Calculated properties

Compound & Symmetry & System & Functional & Remark & Ionization potential [eV] & experiment \\
\hline
orthorhombic GeSi$_2$ & Imm2 & (010)-oriented surface, 11.8 Å film, hydrogen-capped & HSE06@PBE & - & 4.91 & - \\
cuprite-type Ag$_2$O & - & (111)-oriented surface, 8.3 Å film & LDA & - & 5.62 & - \\
monoclinic Ge$_5$STe$_4$ & Cm & (010)-oriented surface, 6.1 Å film & r2SCAN & - & 4.84 & - \\
orthorhombic ZnSiN$_2$ & - & (010)-oriented surface, 6.3 Å film & HSE06@PBE & - & 7.06 & - \\
In2AlAs2Sb & Imm2 & (100) surface, 6.5 Å film & PBE+D3 & - & 4.86 & - \\
rhombohedral Sc$_2$Se$_2$Te & R$\bar{3}$m & isolated sheet, 3 layers & optB86b-vdW & - & 5.81 & - \\
rhombohedral GaAlNAs & R3m & (11$\bar{2}$0)-oriented surface, 5.3 Å film & PBE & - & 4.72 & - \\
rhombohedral InGaSSe & R3m & isolated sheet, 1 layer & PBEsol+D3(BJ) & doubtful & 5.58 & - \\
Ga3AlN2P2 & Cm & (010) surface, 5.3 Å film & r2SCAN+D3(BJ) & - & 5.55 & - \\
wurtzite InP & P63mc & (10-10) surface, 3.6 Å film & HSE06 & - & 5.67 & InP (F-43m): ionisation energy 5.75 eV \\
ZrTiO4 & C2/m & (100) surface, 18.2 Å film & PBE & - & 7.08 & - \\
trigonal Mg$_3$P$_2$ & P$\bar{3}$m1 & (11$\bar{2}$0)-oriented surface, 10.3 Å film & PBEsol & - & 4.40 & - \\
hexagonal NaSrAs & P$\bar{6}$2m & (10$\bar{1}$0)-oriented surface, 13.5 Å film & PW91 & - & 2.79 & - \\
Hf3S5Se & Cm & sheet, 2 layers & rVV10 & - & 6.13 & - \\
orthorhombic WMoSe$_4$ & Pmma & isolated sheet, 1 layer & rev-vdW-DF2 & - & 5.42 & - \\
tetragonal BaCuTeF & P4/nmm & (100)-oriented surface, 8.6 Å film & MS2 & - & 3.19 & - \\
In2SeS & Pmn21 & (100) surface, 4.0 Å film & PBEsol+D3 & - & 5.31 & - \\
SiO$_2$ & - & (0001)-oriented slab, about 7 Å thick & PBE0@PBE & - & 10.23 & - \\
ScAlN2 & P4/mmm & (110) surface, 8.7 Å film & PBE & - & 3.67 & - \\
monoclinic ZrSe$_2$ & P2$_1$/c & (100)-oriented surface, 12.8 Å film & LDA & - & 5.71 & ZrSe2 (P-3m1): ionisation energy 6.12 eV (single crystal, (001) face, photoemission) \\
monoclinic Pb$_2$Be$_2$MgS$_5$ & C2/m & (100)-oriented surface, 19.3 Å film & r2SCAN & - & 5.56 & - \\
half-Heusler YNiBi & F$\bar{4}$3m & (110)-oriented surface, 13.5 Å film & PBEsol & - & 3.34 & - \\
trigonal CsKBr$_2$ & P$\bar{3}$m1 & (11$\bar{2}$0)-oriented surface, 7.1 Å film & HSE06@PBE & - & 6.28 & - \\
trigonal CdZnSe$_2$ & P3m1 & (11$\bar{2}$0)-oriented surface, 8.4 Å film & PBEsol & - & 5.88 & - \\
tetragonal SiS2 & I-42d & (110) surface, 11.7 Å film & PBE & - & 6.73 & - \\
trigonal Cd$_2$AsI & P3m1 & isolated sheet, 1 layer & LDA & doubtful & 4.37 & - \\
cuprite Cu$_2$O & - & (111)-oriented surface, 10.0 Å film & HSE06 & - & 5.73 & ionisation energy 5.78 eV ((111) face, 90 K, 6 eV laser photoemission) \\
2H-SnS$_2$ & - & isolated sheet, 2 layers & HSE06 & - & 7.31 & SnS2 (P-3m1): ionisation energy 6.44 eV (single crystal, 300 K, slight surface contamination, possible band bending, XPS) \\
PdPtS2 & Pmm2 & (110) surface, 9.0 Å film & PBEsol & - & 5.47 & - \\
InAl3As4 & Cm & (010) surface, 4.1 Å film & PBEsol & - & 5.66 & - \\
trigonal In$_3$PAs$_2$ & P3m1 & (11$\bar{2}$0)-oriented surface, 4.3 Å film & PBEsol & - & 5.20 & - \\
rutile GeO$_2$ & - & (001)-oriented surface, 8.7 Å film & PBE0@PBE & - & 8.83 & - \\